DFT results

At the PET-OMAD-S (machine-learned potential) level, RbBeAs (P6₃/mmc) (remark: without LO-TO splitting) shows a highest zone-center phonon frequency of 525 cm-1.
At the HSE06 level, ZrTaAl (P6₃/mmc) (remark: doubtful: it includes the strain energy of another functional's geometry) shows a formation energy of -0.34 eV/atom.
According to HSE06, Bi₂CN₂O₂ (P3̄m1) (fixed Y₂CN₂O₂ cell) has a computed band gap of 2.66 eV.
According to r2SCAN, CaSrSTe (R3m) has a formation energy of -2.18 eV/atom.
At the WC level, Co₂TiSi₂ (I4/mmm) shows a density of states within about 0.2 eV of the Fermi level of 0.547 states/eV per atom.
At the SG4 level, ZnY₂Pd₃ (P4/mmm) ((001) biaxial strain, ε∥ = +2%, ε⊥ = 0) (remark: doubtful: the k-mesh, or the interpolation on it, may be too coarse) shows a density of states within about 0.2 eV of the Fermi level of 0.509 states/eV per atom, an energy relative to the unstrained cell of 10.12 meV/atom and a mean in-plane stress, positive in tension of 4.420 GPa.
According to rVV10, C₁₀H₁₅N₃O₈ (P1) has a volume of 8.5 Å³/atom. Experimentally, it has a volume of 8.78 Å³/atom (291 K, diffraction).
At the HSE06 level, Sb₂S₂Se (I4₁md) (remark: doubtful: it includes the strain energy of another functional's geometry) shows a formation energy of -0.08 eV/atom.
At the PBEsol level, Cr₄ZrSe₈ (P3̄m1) shows a net magnetic moment of 0.83 μB/atom.
At the r2SCAN level, Zn₃SnHg₂S₆ (P1) shows a formation energy of -0.56 eV/atom.
According to rVV10, C₄H₅IN₂O (P1̄) ((010) in-plane biaxial strain of -1.5%) (remark: doubtful) has a mean electron effective mass of 1.34 m_e.
According to HSE06, Ti₃IrN (Pm3̄m) has a computed band gap of 0.00 eV.